ordered Sc0.75In0.25N in Pm-3m, #221, biaxially strained by -2.4% in the (001) plane, cell otherwise fixed
functional: GGA-PBE
harmonic mean of the directional hole effective masses: 0.529 m₀
strain-induced change in total energy: 21.71 meV atom⁻¹
avg. in-plane stress (+ = tension): -12.70 GPa

CdP4 in P41212
functional: r²SCAN
volume per atom: 20.6 A^3/atom
measured: CdP4 (P21/c): volume 20.67 Å³/atom (diffraction)

Ag3Ni3Sn2 in P-6m2, #187
functional: GGA-PBEsol
formation energy per atom: 0.02 eV/atom

SbB5P6 in Cm, #8
functional: GGA-PBE
formation energy per atom: -0.11 eV/atom

MoO3 (molybdenum trioxide) in Pna2_1, #33
functional: LDA
electron effective mass: 0.46 m₀

Pb2CGe in P6_3mc, #186, +3.6% axial strain along [1-100] at fixed cross-section
functional: GGA-PBE
average nearest-neighbor distance: 2.480 Å
min. C–1NN distance: 2.353 Å
longest center-to-vertex distance in the C coordination polyhedron: 2.527 Å

Co2Ag2AlBi in P3m1
functional: SevenNet-l3i5 (machine-learned potential)
bulk elastic modulus: 73 GPa

Na3F2Cl in Immm, #71, atomic ordering with Immm symmetry
functional: WC
computed bandgap: 4.75 eV

ordered WSe1.25Te0.75 in Cm, #8
functional: PBE+D3(BJ)
length of lattice vector a: 27.11 Å
b-axis length: 3.362 Å
cell length c: 5.801 Å
ρ_calc: 9.695 g cm⁻³
average nearest-neighbor distance: 2.582 Å
lattice angle β of the conventional cell: 101.3 degrees

ordered Sn0.25Si0.75O2 in C2/m, #12, uniaxial [010] strain of +1%
functional: HSE06@PBE
computed bandgap: 4.92 eV

AsO2 (arsenic dioxide) in P4_2/mnm, #136
functional: MACE-MPA-0 (machine-learned potential)
volume per atom: 11.3 A^3/atom
measured: AsO2 (Pnma): volume 13.63 Å³/atom (diffraction)

TaNbN2 in P-6
functional: GGA-PBE
volume per atom: 11.5 A^3/atom